## Al₅Co₄Mo (P4/mmm), under biaxial strain of -1% in the (100) plane
MACE-MPA-0 (machine-learned potential) results
volume per atom: 12.1 Å3/atom

## CsCdTlP2 (C2/m)
PET-MAD-S 1.6 (machine-learned potential) results
volume per atom: 32.1 Å3/atom

## C₂₀H₈N₂S₄ (P2₁/c), external pressure of 1 GPa
HSE06+D3 results
volume per atom: 11.2 Å3/atom
observed: C20H8N2S4 (P21/c) at ambient pressure: volume = 11.75 Å³/atom (173 K, diffraction)

## beta-Mn-type Al₂Mo₃C
r2SCAN meta-GGA results
volume per atom: 13.4 Å3/atom

## BeO (P42/mnm), +1% biaxial strain in the (001) plane
r2SCAN meta-GGA results
volume per atom: 7.2 Å3/atom
observed: unstrained BeO (P42/mnm): volume = 6.97 Å³/atom (diffraction)

## CdGe₂O₅ (P1̄)
MACE-MPA-0+D3(BJ) (machine-learned potential) results
volume per atom: 11.5 Å3/atom

## W₂TiTa (P4₂/mmc)
r2SCAN meta-GGA results
volume per atom: 16.4 Å3/atom

## Cd₃AsCl₃ (Pm)
HSE06 hybrid DFT results
volume per atom: 33.0 Å3/atom
observed: Cd3AsCl3 (Pnma): volume = 26.93 Å³/atom (diffraction)

## TiS2O6 (P-3m1)
rev-vdW-DF2 results
volume per atom: 13.7 Å3/atom

## PtRuW₂ (Pmmm)
r2SCAN-L results
volume per atom: 15.3 Å3/atom

## Ti2Ag5 (R-3m)
r2SCAN meta-GGA results
volume per atom: 17.3 Å3/atom

## Cs2Li2HfS4 (C222)
r2SCAN meta-GGA results
volume per atom: 28.9 Å3/atom

## ZrIrSi (Pnma)
r2SCAN+SOC results
volume per atom: 16.0 Å3/atom

## L12 TiCo3 (Pm-3m), -1.5% biaxial strain in the (110) plane
PET-OMat-S (machine-learned potential) results
volume per atom: 11.2 Å3/atom
observed: unstrained TiCo3 (Pm-3m): volume = 11.80 Å³/atom (diffraction)

## InZn₂Sb₂ (I4/mmm)
r2SCAN meta-GGA results
volume per atom: 25.3 Å3/atom

## SnHf₂S₄Se₂ (P3m1), external pressure of 2 GPa
rev-vdW-DF2 results
volume per atom: 22.2 Å3/atom

## VTiCSi (P3̄m1), [0001] axis strained uniaxially by -2.4%
r2SCAN meta-GGA results
volume per atom: 11.9 Å3/atom

## MoCr₄Hf₂Ta (Pmmm)
r2SCAN meta-GGA results
volume per atom: 15.1 Å3/atom

## TiBe₁₂ (I4/mmm)
r2SCAN meta-GGA results
volume per atom: 8.6 Å3/atom

## ordered Hf₀.₇₅Zr₀.₂₅O₂ (P4̄m2)
DFT (PBEsol) results
volume per atom: 10.9 Å3/atom

## Cu₃PtTi₄ (Pmm2)
PET-OMat-S (machine-learned potential) results
volume per atom: 14.8 Å3/atom

## TaZr₄C₅ (I4/m)
r2SCAN meta-GGA results
volume per atom: 12.6 Å3/atom

## Bi₂Ca₂KCs (P4mm)
LDA+SOC results
volume per atom: 39.7 Å3/atom

## Tl₄CdP₄Se (R3m), [11̄00] axis strained uniaxially by +1.2%
SevenNet-0+D3(BJ) (machine-learned potential) results
volume per atom: 28.1 Å3/atom